Task: estimate the PBEsol+U result for MgZnO2 (P-6m2, no. 187).
Answer: volume 10.6 Å³ per atom

Q: What does PBEsol give for layered LiCoO2 (R-3m)?
A: The volume is 7.9 Å³ per atom.
In the lab, it shows a volume of 8.06 Å³/atom (diffraction).

Q: What does PBEsol give for Pt2Al3 (P-3m1, no. 164) (uniaxially strained by -0.5% along [0001])?
A: The volume is 15.8 Å³ per atom.

Task: estimate the PBE result for CsRb3F4 (Pm-3m).
Answer: volume 25.5 Å³ per atom

Q: What does PBE give for Cd4TeS3 (P-43m, no. 215)?
A: The volume is 28.8 Å³ per atom.

Task: estimate the PBEsol result for hexagonal diamond silicon (P63/mmc, no. 194).
Answer: volume 20.0 Å³ per atom
Experiment gives Si (Fd-3m) a volume of 20.02 Å³/atom (diffraction).

Task: estimate the PET-OMat-S (machine-learned potential) result for Sc2InAlN4 (Cmmm, no. 65).
Answer: volume 11.2 Å³ per atom

Task: estimate the Tersoff (force field) result for 4H-germanium (P63/mmc starting geometry).
Answer: volume 22.6 Å³ per atom
Measurements on Ge (Fd-3m) find a volume of 22.64 Å³/atom (298 K, diffraction).

Task: estimate the PBEsol result for rocksalt potassium chloride.
Answer: volume 30.5 Å³ per atom
When it is measured, the volume is 31.15 Å³/atom (diffraction).

Task: estimate the SCAN result for beta-silicon carbide (at 5 gigapascals).
Answer: volume 10.1 Å³ per atom
In the lab, SiC (F-43m) at ambient pressure shows a volume of 10.35 Å³/atom (diffraction).

Q: What does LDA give for PtS (P42/mmc) (-1.5% uniaxial strain along [001])?
A: The volume is 18.0 Å³ per atom.
As measured, unstrained PtS (P42/mmc) has a volume of 18.36 Å³/atom (diffraction).

Q: What does PET-OMat-S (machine-learned potential) give for C15 yttrium dialuminide?
A: The volume is 20.4 Å³ per atom.

Q: What does PET-OMat-S (machine-learned potential) give for Ti2PtAl (I4/mmm)?
A: The volume is 15.7 Å³ per atom.

Q: What does r2SCAN give for LiNiBC (P4/nmm, no. 129)?
A: The volume is 10.9 Å³ per atom.

Task: estimate the PBE result for sphalerite (zinc sulfide) (-1% equibiaxial strain in (001)).
Answer: volume 20.0 Å³ per atom
Experimentally, unstrained ZnS (F-43m) has a volume of 19.78 Å³/atom (diffraction).

Q: What does PET-OMAD-S (machine-learned potential) give for GeSiC2 (P-4m2, no. 115)?
A: The volume is 11.1 Å³ per atom.